DFT results

- monoclinic V2PdO6 in C2/c, No. 15: r²SCAN+U volume 14 Å³ per atom
- tetragonal Al4Au3La2Ge in P-4m2, No. 115: r²SCAN volume 21 Å³ per atom
- triclinic Fe3Sr2O8 in P-1, No. 2: r²SCAN volume 13 Å³ per atom
- monoclinic AlGa2Fe6 in C2/m, No. 12: r²SCAN volume 12 Å³ per atom
- In4Te3 in Pnnm: GGA-PBEsol volume 31 Å³ per atom; vs measured: volume = 31.62 Å³/atom (diffraction)
- BiTi8O7 in Cmmm: r²SCAN volume 12 Å³ per atom
- rhombohedral Co5Fe12Y2 in R-3m, No. 166: r²SCAN volume 14 Å³ per atom
- monoclinic Cu2CaSiTe3S in Cm, No. 8: r²SCAN+rVV10 volume 26 Å³ per atom
- NaSn4S8 in C2/m: r²SCAN+rVV10 volume 25 Å³ per atom
- tetragonal IrLaAs in I41md, No. 109: r²SCAN+rVV10 volume 22 Å³ per atom
- Ba3Al3Si2 in P63/mmc: r²SCAN volume 27 Å³ per atom
- cubic Ru2TaSc in Fm-3m, No. 225: r²SCAN volume 16 Å³ per atom